Computed values

HAlO2 (space group Pa-3) by PBE → calculated band gap 5.60 eV
Al2GaNP2 (space group P3m1) by r2SCAN0 → calculated band gap 1.09 eV
Mo<sub>2</sub>SeTe<sub>3</sub>, freestanding sheet by PBE → calculated band gap 1.14 eV
WSe2, sheet by PBE → calculated band gap 1.68 eV
ScB<sub>3</sub>N<sub>4</sub> (space group Pm) by vdW-DF-cx → calculated band gap 0.66 eV
Bi<sub>4</sub>S<sub>3</sub>Te<sub>3</sub>, freestanding sheet, +1.6% biaxial strain in its plane by HSE06 → calculated band gap 0.92 eV
Ba2ZrSnO6 (space group P4/mmm), +1% biaxial strain in the (001) plane by HSE06@PBE → calculated band gap 3.86 eV; vs expt.: unstrained BaZr0.5Sn0.5O3 (alloy, Pm-3m): band gap 4.2 eV (UV-vis diffuse reflectance at room temperature)
GeSi<sub>7</sub> (space group P-43m) by HSE06 → calculated band gap 1.00 eV
Pb<sub>2</sub>ZrTiO<sub>6</sub> (lead zirconate titanate 50/50) (space group Fm-3m) by PBE → calculated band gap 2.36 eV
Cd2Zn3SeTe4 (space group R3m) by B3LYP → calculated band gap 1.62 eV
LiZr<sub>2</sub>S<sub>4</sub> (space group C2/m), -3.6% biaxial strain in the (100) plane by PBEsol → calculated band gap 0.00 eV
Rb<sub>2</sub>NiTe<sub>2</sub> (space group Immm), +4.5% shear strain between [100] and [010] by HSEsol → calculated band gap 1.28 eV